{"formula": "MgNi4S8", "sg": "R-3m", "xc": "PBE", "remark": "doubtful", "density of electronic states g(E) within roughly 0.4 eV on either side of the Fermi level [states/eV per atom]": 0.496}
{"formula": "SnPt2S6", "sg": "P-31m", "xc": "HSE06@PBE", "calculated direct band gap [eV]": 1.605}
{"formula": "Li4Mg2PbSn", "sg": "R-3m", "xc": "SevenNet-l3i5 (machine-learned potential)", "remark": "without LO-TO splitting", "top zone-centre optical mode [cm^-1]": 294}
{"formula": "SbO2", "sg": "I41/amd", "xc": "PBEsol", "remark": "doubtful", "relative energy vs. the C2/c polymorph [meV atom⁻¹]": 230.9}
{"formula": "C", "sg": "Fd-3m", "case": "+1.2% biaxial strain in the (001) plane", "xc": "SCC-DFTB (tight binding)", "lowest q = 0 optical phonon frequency ν_opt (minus sign if imaginary) [cm^-1]": 1348}
{"formula": "ordered Hf0.5Zr0.5O2", "sg": "Cmmm", "xc": "PBEsol", "cell length a [Å]": 6.827, "unit-cell edge length b [Å]": 6.842, "lattice parameter c [Å]": 3.220, "density ρ [g/cm³]": 7.368, "mean NN distance [Å]": 2.080}
{"formula": "BaMnPd2", "sg": "P4/mmm", "xc": "SevenNet-l3i5 (machine-learned potential)", "heat of formation [eV/atom]": -0.2}
{"formula": "WMo2Si6", "sg": "C222", "case": "(010)-plane biaxial strain: +1%", "xc": "PET-OMat-S (machine-learned potential)", "strain energy per atom [meV atom⁻¹]": 3.603, "⟨σ∥⟩ (tension positive) [GPa]": 4.279}
{"formula": "Hf2TiN3", "sg": "I4/mmm", "xc": "PBE", "density of electronic states g(E) within roughly 0.2 eV on either side of the Fermi level [states/eV per atom]": 0.341}
{"formula": "rock-salt ZrN", "sg": "Fm-3m", "case": "-0.75% biaxial strain in the (001) plane", "xc": "PET-MAD-S 1.6 (machine-learned potential)", "lowest q = 0 optical phonon frequency ν_opt (minus sign if imaginary) [cm^-1]": 470.1}
{"formula": "Hf4CN2", "sg": "Cmme", "xc": "revTPSS", "remark": "doubtful: it includes the strain energy of another functional's geometry", "heat of formation [eV/atom]": -1.4}
{"formula": "RhNiAl2", "sg": "P4/mmm", "case": "uniaxial [001] strain of +2.4%, laterally clamped", "xc": "PBE", "density of electronic states g(E) within roughly 0.2 eV on either side of the Fermi level [states/eV per atom]": 0.436, "mean Fermi velocity ⟨vF⟩ [10⁵ m/s]": 4.625, "strain energy per atom [meV atom⁻¹]": 4.759, "uniaxial stress (tension positive) [GPa]": 4.988}
{"formula": "PtPdNi2", "sg": "P4mm", "xc": "PBE", "calculated E_gap [eV]": 0.0}
{"formula": "Hf2MoN3", "sg": "Immm", "case": "under 12 GPa", "xc": "revTPSS", "density of electronic states g(E) within roughly 0.2 eV on either side of the Fermi level [states/eV per atom]": 0.344}
{"formula": "Hf3S3Te2Se", "sg": "P31m", "case": "+2% uniaxial strain along [11-20]", "xc": "rev-vdW-DF2", "remark": "doubtful", "density of electronic states g(E) within roughly 0.2 eV on either side of the Fermi level [states/eV per atom]": 0.065}
{"formula": "Zn2SSe", "sg": "P-4m2", "case": "+1% biaxial strain in the (001) plane", "xc": "CHGNet 0.3.0+D3(BJ) (machine-learned potential)", "average volume per atom [Å^3/atom]": 21}
{"formula": "zinc blende AlP", "case": "uniaxial strain ε = +1.2% along [110]", "xc": "PBE", "mh* (harmonic average over directions) [m₀]": 0.345, "strain energy per atom [meV atom⁻¹]": 1.144, "uniaxial stress (tension positive) [GPa]": 1.461}
{"formula": "WReTe4", "sg": "P-6m2", "xc": "r²SCAN+rVV10", "calculated E_gap [eV]": 0.0}
{"formula": "ordered W0.25Mo0.75S2", "sg": "Pmm2", "case": "ε_biax = +2% in the (010) plane, all other strains zero", "xc": "GFN1-xTB (tight binding)", "remark": "doubtful: it relaxed to a cell whose proportions differ from the given one's by over 8%", "calculated E_gap [eV]": 0.7}
{"formula": "KCoO2", "sg": "I-4", "xc": "PBE", "average volume per atom [Å^3/atom]": 15, "experiment": "KCoO2 (P4/nmm): volume 14.36 Å³/atom (diffraction)"}
{"formula": "MoRuSi", "sg": "P-62m", "xc": "PET-OMat-S (machine-learned potential)", "average volume per atom [Å^3/atom]": 14}
{"formula": "GaAs", "sg": "Pa-3", "case": "in the unit cell of InAs", "xc": "B3LYP", "remark": "doubtful: the run may have ended in a false, metastable or unconverged electronic or spin state", "calculated direct band gap [eV]": 0.534, "experiment": "unstrained GaAs (F-43m): band gap 1.43 eV (bulk)"}
{"formula": "ordered Hf0.5Zr0.5C", "sg": "R-3m", "case": "under 2.5 GPa", "xc": "PBE", "relative change in volume ΔV/V0 [%]": -1.055}
{"formula": "ordered W0.5Mo0.5O2", "sg": "Cm", "case": "under 1 GPa", "xc": "rev-vdW-DF2", "average volume per atom [Å^3/atom]": 11}